Computed values

## WNi3Zn2 (P4/mmm)
DFT-PBEsol results
calculated bandgap energy: 0.00 eV

## LiH (R3m)
DFT-PBEsol results
mean atomic volume: 8.0 Å³/atom
measured: LiH (Fm-3m): volume = 8.45 Å³/atom (diffraction)

## TaP2 (P-1)
M06-SX results
calculated bandgap energy: 0.00 eV

## Sn5S2Te3 (Cm), biaxially strained by +2% in the (001) plane, cell otherwise fixed
DFT-PBEsol results
mean nearest-neighbour distance: 2.896 Å
minimum distance from S to its nearest neighbors: 2.757 Å
longest S bond length in the first coordination shell: 3.136 Å

## SrPtPb3 (I4mm), pressure: 5 GPa
DFT-HSE06 results
calculated bandgap energy: 0.00 eV

## W6GeSi2 (P-62m)
DFT-HSE06 results
calculated bandgap energy: 0.00 eV

## cubic KTaO3
r2SCAN0 results
calculated bandgap energy: 4.58 eV
measured: band gap = 3.5 eV (perovskite, approximate)

## CdZnSnSe4 (I-4), -1% biaxial strain in the (001) plane
DFT-HSE06 results
calculated direct gap E_g,dir: 1.801 eV

## TaMoW6 (Cmmm)
DFT-PBEsol results
remark: without LO-TO splitting
top zone-centre optical mode: 242 cm-1

## La2AgCu (Amm2)
DFT-HSE06 results
calculated bandgap energy: 0.00 eV

## Mg2CdHgS2Se2 (Pmm2), -1.5% equibiaxial strain in (010)
DFT-PBEsol results
calculated bandgap energy: 1.02 eV

## GaAlP2 (R3m)
DFT-r2SCAN results
mean atomic volume: 20.4 Å³/atom

## L12 TiRh3
AM05 results
mean atomic volume: 13.6 Å³/atom
measured: volume = 13.96 Å³/atom (diffraction)

## monoclinic HfO2 (P21/c), ε = +3% along [001], all other strain components zero
DFT-HSE06 results
calculated bandgap energy: 5.73 eV
measured: unstrained HfO2 (monoclinic, P21/c): band gap = 5.7 eV

## BaSrAu4Ag2Zn4 (C2/m), pressure: 1.5 GPa
DFT-HSE06 results
mean atomic volume: 21.4 Å³/atom

## Ta5V (Cmmm)
DFT-PBEsol results
remark: without LO-TO splitting
top zone-centre optical mode: 217 cm-1